Q: What does LDA give for CGaMo2 in P-6m2 (applied [1-100]–[11-20] shear of +2.25%) (remark: doubtful: the average over energy may be far from the value at the Fermi level itself, and can even change the other way)?
A: The DOS within ~0.2 eV of E_F is 0.576 states/eV per atom.

Task: estimate the HSE06 result for BiMoN3 in Ama2 (ε_[100] = -2%, uniaxial).
Answer: calculated electronic band gap 1.35 eV

Q: What does r2SCAN give for C4GeTa2Ti in R3m?
A: The E_f is -0.26 eV atom⁻¹.

Task: estimate the PET-MAD-S 1.6 (machine-learned potential) result for NbTa2SiC4 in P3m1.
Answer: elastic stiffness coefficient c44 83.25 GPa, ν (Hill average) 0.318, polycrystalline longitudinal elastic wave velocity v_l 6.275 km s⁻¹, polycrystalline transverse sound velocity 3.244 km s⁻¹ and θ_D from the mean sound velocity 457.8 K

Task: estimate the AM05 result for L12 MnPt3 (noncoplanar tetrahedral spin state) (remark: doubtful).
Answer: E − E(FM start) 48.94 meV per Mn atom

Task: estimate the HSE06+D3(BJ) result for C22H12S4 in P-1.
Answer: CBM effective mass 3.23 m_0

Task: estimate the HSE06 result for Cu2Rh2TaW in Imm2.
Answer: DOS within ~0.2 eV of E_F 0.695 states/eV per atom

Q: What does PBEsol give for Bi2Sb2Se3Te3 in Imm2?
A: The DOS within ~0.2 eV of E_F is 0.619 states/eV per atom.

Task: estimate the HSE06 result for Ag4Al3GaTe8 in Cm (ε_[001] = -4.5%, uniaxial) (remark: doubtful).
Answer: calculated min. direct gap 0.458 eV

Task: estimate the HSE06 result for AgC2Rb in P4/mmm.
Answer: bulk modulus K 27 GPa

Q: What does HSE06+D3(BJ) give for C3H20N4O10 in Fmm2 (external pressure of 3 GPa)?
A: The CBM effective mass is 0.65 m_0.

Q: What does r2SCAN give for nickel trialuminide (NiAl3) in Pmmm ((001) plane strained biaxially by -0.8%)?
A: The DOS within ~0.2 eV of E_F is 0.368 states/eV per atom, the average v_F is 8.071 10⁵ m/s, the energy relative to the unstrained structure is 0.002 meV/atom and the half-trace of the in-plane stress tensor (compression negative) is -0.341 GPa.

Q: What does MACE-MPA-0+D3(BJ) (machine-learned potential) give for AsISe in C2/m?
A: The average volume per atom is 29.4 Å³ per atom.
In the lab, AsISe (P21/c) shows a volume of 30.09 Å³/atom (diffraction).

Task: estimate the BEEF-vdW result for AlAsGaP in P3m1.
Answer: average volume per atom 22.4 Å³ per atom

Q: What does PBEsol give for Pt4Rh5 in I4/mmm?
A: The E_f is -0.02 eV atom⁻¹.

Q: What does optB88-vdW give for Co4GaSc5 in P4/mmm?
A: The DOS within ~0.2 eV of E_F is 0.542 states/eV per atom, the spin polarisation near the Fermi level is 16.13 % and the max. atomic spin moment m_s is 0.447 μ_B.